Rb2C6O4Br2·2H2O (P21/c): calculated and measured properties

Volume: calculated: r²SCAN+rVV10 13.7 Å³/atom | lab: 14.44 Å³/atom (293 K, diffraction)